DFT results

compound & space group & system & functional & remark & atomic volume [A^3/atom] & experiment \\
\hline
β′-AgCd & - & +1.5% (001) biaxial strain & PET-OMat-S (machine-learned potential) & - & 20 & unstrained AgCd (Pm-3m): volume 18.46 Å³/atom (diffraction) \\
Rb2CoF4 & I4/mmm & +2% uniaxial strain along [110] & DFT (PBEsol) & - & 16 & - \\
ordered Sn$_{0.4}$Ge$_{0.6}$Te & Immm & - & DFT (PBEsol) & - & 28 & - \\
lanthanum silver oxide (LaAgO) & P4/nmm & - & r²SCAN+D3(BJ) & - & 21 & - \\
barium zinc sulfide (Ba$_{2}$ZnS$_{3}$) & Pnma & -0.8% (001) biaxial strain & PET-OMat-S+D3(BJ) (machine-learned potential) & - & 26 & unstrained Ba2ZnS3 (Pnma): volume 26.74 Å³/atom (diffraction) \\
intermetallic Au$_{2}$Ag$_{3}$ & R-3m & - & DFT (LDA) & - & 16 & - \\
Pb2Si5C4Ge3 & R3m & at 1 GPa & PET-OMat-S (machine-learned potential) & - & 17 & - \\
β-GeTe & - & at 8 GPa & DFT (PBEsol) & - & 23 & GeTe (Fm-3m) at ambient pressure: volume 26.81 Å³/atom (diffraction) \\
beryllium magnesium sulfide (BeMg$_{3}$S$_{4}$) & I-42m & - & DFT (r2SCAN) & - & 20 & - \\
rubidium lithium cadmium fluoride (Rb$_{2}$LiCdF$_{6}$) & Fm-3m & - & DFT (PBEsol) & - & 15 & - \\
intermetallic TaTi & P4/nmm & -1.5% (100) biaxial strain & EAM (force field) & - & 18 & - \\
FeTeCl$_{7}$ & P1 & at 2 GPa & r²SCAN+D3(BJ) & - & 25 & FeTeCl7 (P1) at ambient pressure: volume 29.35 Å³/atom (diffraction) \\
CdHg$_{3}$Pb$_{2}$Si$_{2}$P$_{8}$ & C2 & - & PET-OMAD-S (machine-learned potential) & - & 24 & - \\
CaAuZn2Ga & I4mm & - & hybrid DFT (HSE06) & - & 20 & - \\
ScRh4In3 & R-3m & - & DFT (r2SCAN) & - & 16 & - \\
C$_{9}$H$_{4}$BrN$_{3}$S$_{2}$ & P2$_{1}$/c & - & SevenNet-l3i5+D3(BJ) (machine-learned potential) & doubtful: it relaxed to a cell whose proportions differ from the given one's by over 8% & 13 & volume 13.59 Å³/atom (293 K, diffraction) \\